Simulation summary

crystal  symmetry  case  method  remark  calculated energy band gap [eV]  experiment
C2 Mn1 Ta1  Amm2, No. 38  -  PBEsol  -  0.00  -
C2 N2 Se2 Sr1  C2/c, No. 15  -  HSE06@PBE  -  4.44  -
Pb2SnSe3  P-3m1  at 1 GPa  HSE06  -  0.45  Pb2SnSe3 (alloy, Fm-3m): band gap = 0.1 eV (film, doped, 2 K, infrared Landau-level magneto-spectroscopy)
iron(III) niobate (FeNbO4)  Cmmm, No. 65  collinear AFM, moments changing sign from one (010) plane to the next  LAK  -  1.06  FeNbO4 (alloy, Pbcn): band gap = 2.08 eV (photoelectrochemical spectral response)
Au1 Li7 O4  R-3m, No. 166  under an applied pressure of 16 GPa  PBE0@PBE  -  5.10  -
Al1 In1 O3  I4/mcm, No. 140  -  LAK  -  1.56  -
Fe1 Ru1 Te4  P2/m, No. 10  uniaxial [010] strain of +1%  LDA  doubtful: the gap is so narrow that the bands may be crossed or inverted  0.04  -
In1 O3 Sc1  P6_3/mmc, No. 194  -  HSEsol  -  3.84  -
Al1 Ga3 O6  Cm, No. 8  biaxial ε∥ = -2.25%, (010) plane  HSE06@PBE  -  4.80  Al0.5Ga1.5O3 (alloy, monoclinic beta, C2/m): band gap = 5.15 eV (film, XPS energy loss onset)
Al1 La1 N4 Sc2  P2/m, No. 10  with the lattice vectors of YSc2AlN4  PBE  doubtful: the gap is so narrow that the bands may be crossed or inverted  0.10  -
SiO2  P6222  -3% biaxial strain in the (0001) plane, other dimensions held  HSE06@PBE  -  7.61  unstrained SiO2 (phase not stated): band gap = 9.0 eV (indirect)
orthorhombic tin selenide  Pnma, No. 62  -  rev-vdW-DF2  doubtful  0.54  band gap = 0.92 eV (orthorhombic GeSe-type)
Al4 S1 Se3  P3m1, No. 156  -  HSE06  -  1.85  -
BaLa3As3S  P-6m2  -  HSE06  -  1.23  -
CaCuP  P63/mmc  on the lattice of SrCuP  PW91  -  0.00  CaCuP (hexagonal, planar Cu-P sheets, P63/mmc): optical gap = 2.5 eV (film, optical transmission and reflection)
Hf2 O8 Si1 Sn1  I-4m2, No. 119  biaxial ε∥ = +1%, (001) plane  PBE0@PBE  -  6.09  -
Al1 Ga2 In1 O6  P-3m1, No. 164  -  PBE0  -  4.62  -
cubic scandium nitride  -  shear strain of +3.38% between the [110] and [001] directions  PW91  -  0.00  unstrained ScN (Fm-3m): band gap = 0.9 eV
Hg5 Se1 Te4  R3m, No. 160  -  PBE+D3  -  0.00  -
Ag1 Br6 K2 Sb1  Fm-3m, No. 225  with the lattice vectors of K2AgSbCl6  r2SCAN  -  0.64  -
Cd1 Pb3 S4  R-3m, No. 166  biaxial ε∥ = +1%, (0001) plane  PBE  -  0.69  -
HfNbNO3  P21  -  GW (G0W0 from PBEsol)  -  3.69  -
zinc germanium nitride (ZnGeN2)  R3m, No. 160  -  PBEsol0  -  1.16  ZnGeN2 (Pna21): band gap = 3.3 eV (approximate value)
C3Si  P-4m2  -  GW (G0W0 from PBE)  -  2.07  -